First-principles data

Compound	Symmetry	System	Theory	Remark	Result	experimental value
rock-salt NaCl	Fm-3m	at 2 GPa	DFT-PBEsol	-	volume 20.5 Å³/atom	NaCl (Fm-3m) at ambient pressure: volume 22.43 Å³/atom (diffraction)
trigonal MoZr2C2N	P3m1	-	PET-OMAD-S (machine-learned potential)	without LO-TO splitting	highest zone-center phonon frequency 626 cm-1	-
rhombohedral InAlO3	R3m	biaxially strained by -1.2% in the (0001) plane	DFT-PBEsol	-	strain normal to the (0001) plane 0.973 %	-
T2-MgAl2C2	-	-3% [11-20] uniaxial strain	DFT-PBEsol	-	energy relative to the unstrained cell 8.625 meV/atom; uniaxial stress, positive in tension -8.186 GPa	-
face-centered cubic palladium	-	-	DFT-PBEsol	-	electron-phonon coupling constant λ 0.344; electrons' mean free path at 300 K 7.558 nm	-
zincblende cadmium(II) selenide	-	+2.4% biaxial (111) strain at constant perpendicular cell length	DFT (LDA)	-	hole mass (harmonic mean over directions) 0.131 m_e; energy relative to the unstrained cell 12.48 meV/atom; mean in-plane stress, positive in tension 2.848 GPa	unstrained CdSe (P63mc): hole mass 0.6 m_e (density-of-states)
GaBP2	R3m	+3.6% shear strain between [0001] and [1-100]	DFT-PBEsol	-	transverse speed of sound in a polycrystal 4.532 km/s; elastic Debye temperature 597.1 K	-
rhombohedral AlBNP	R3m	-	SCAN	doubtful: it includes the strain energy of another functional's geometry	formation energy -0.92 eV/atom	-
rhombohedral GaIn3N4	R-3m	-	PET-MAD-S 1.6 (machine-learned potential)	-	volume 11.8 Å³/atom	-
alpha-titanium	-	-	AM05	-	resistivity times mean free path, ρλ (in the basal plane) 12.43 10⁻¹⁶ Ω m²; resistivity times mean free path, ρλ (along c) 9.774 10⁻¹⁶ Ω m²	-
trigonal RuIrAgTi	P3m1	-	DFT-PBEsol	without LO-TO splitting	highest zone-center phonon frequency 244 cm-1	-
ilmenite-type magnesium metagermanate	R-3	-	HSE06@PBE	-	calculated band gap 5.72 eV	MgGeO3 (Pbca): optical gap 5.68 eV (polycrystal, 295 K, diffuse reflectance)